Simulation summary

| compound | space group | theory | volume [Å³/atom] | observed |
|---|---|---|---|---|
| SrAg2Ga6 | Immm | r2SCAN | 20.6 | - |
| InLi₂SbBr₆ | R3̄ | r²SCAN+rVV10 | 31.4 | - |
| Ag-Au-Zn compound Ag₉Au₄Zn₁₁ | Cmmm | r2SCAN | 15.9 | - |
| Fe-Ni-Rh compound Fe₂NiRh | I4/mmm | r2SCAN | 12.5 | - |
| titanium niobium selenide (TiNbSe₄) | P2/m | r²SCAN+rVV10 | 22.6 | - |
| PdSn4S3 | Pm | r²SCAN+rVV10 | 22.8 | - |
| Sr-In-Sn compound Sr₈In₂Sn | Immm | r2SCAN | 39.4 | - |
| VW4Cr3 | P4/mmm | r2SCAN | 13.8 | - |
| Ba-Ir-Zn compound Ba₃IrZn₂ | Pnma | r2SCAN | 34.2 | - |
| γ-eucryptite (AlLiSiO₄) | Pc | r2SCAN | 11.5 | volume 11.67 Å³/atom (diffraction) |
| Cr-Ni-Pt compound CrNiPt₃ | Cmcm | r2SCAN | 14.0 | - |
| La-Rh-Pt-In compound LaRhPtIn | P6̄m2 | r2SCAN | 21.5 | - |
| lithium iron chromium oxide (Li₄FeCrO₆) | P1 | r²SCAN+U | 8.5 | - |
| BaAg2In5 | Immm | r2SCAN | 26.0 | - |
| SiSCl | P1̄ | r²SCAN+rVV10 | 26.2 | - |
| francium rubidium cadmium antimonide (Fr₂Rb₂CdSb₂) | R3̄m | r²SCAN+rVV10 | 52.9 | - |
| Yb5Au3 | I4/mcm | r2SCAN | 25.9 | volume 27.06 Å³/atom (diffraction) |
| barium rhodium oxide (Ba₄RhO) | P2/m | r²SCAN+rVV10 | 37.9 | - |
| Sc-Rh-Zn compound Sc₃RhZn₈ | R3m | r2SCAN | 15.5 | - |
| cesium scandium uranium sulfide (CsScUS₅) | Cmcm | r²SCAN+rVV10 | 25.7 | - |
| platinum gold germanide (PtAuGe₃) | C2/m | r2SCAN | 19.2 | - |
| Ca-Rh-Cu compound Ca₄RhCu₃ | Pmm2 | r2SCAN | 23.2 | - |
| Sr-Ca-In-Ga compound SrCaInGa | F4̄3m | r2SCAN | 28.9 | - |
| Mg-Rh-Sn compound Mg₅Rh₆Sn | Cmmm | r2SCAN | 15.0 | - |
| Sc-Ti compound ScTi₂ | P6̄2m | r2SCAN | 19.6 | - |
| zirconium ruthenium indium silicide (Zr₂Ru₅InSi₂) | P4/mbm | r2SCAN | 15.6 | - |
| Y-Co-Sn compound Y₆Co₂Sn | Immm | r2SCAN | 25.8 | - |
| CaMgPdGe2 | I-4m2 | r2SCAN | 19.5 | - |
| Na2CrSbTe4 | P2/m | r²SCAN+rVV10 | 28.6 | - |
| cadmium manganese sulfide (CdMnS₂) | P3m1 | r2SCAN | 23.5 | - |
| iridium indium boride (Ir₆InB₅) | C2/m | r2SCAN | 12.6 | - |
| C₂₆H₂₈CoN₄O₁₂ | P1̄ | r²SCAN+rVV10 | 9.5 | - |